MoTeSe (space group Pnma); HSE06; calculated E_g 1.35 eV
Na2TlGdCl6 (space group P21); HSE06; calculated E_g 5.44 eV
TlGa15N16 (space group Im-3m); r²SCANh; calculated E_g 1.44 eV
TiW2O8 (space group C2/m); G0W0 with spin-orbit coupling; calculated E_g 4.04 eV
C6H4B2N2SeCl6 (space group C2/c); DD-RSH-CAM with spin-orbit coupling; calculated E_g 3.83 eV
Ba4Sb2O9 (space group P6_3/m); HSE06; calculated E_g 4.90 eV
Ti6Al2O (space group Fm-3m); HSE06; calculated E_g 0.21 eV
melilite-type Ba2CdGe2O7; HSE06; calculated E_g 4.66 eV
Ba2Pt (space group R-3m); r²SCAN+rVV10; calculated E_g 0.00 eV
Sr2ZnTeO6 (space group P2_1/c); HSE06; calculated E_g 3.64 eV; vs experiment: Sr2ZnTeO6 (C2/m): band gap 4.14 eV (powder, 298 K, diffuse reflectance)
ytterbium gallium garnet (Yb3Ga5O12); HSE06; calculated E_g 4.83 eV
TbNbO4 (space group P2/c); HSE06 (remark: 4f levels left out); calculated E_g 4.96 eV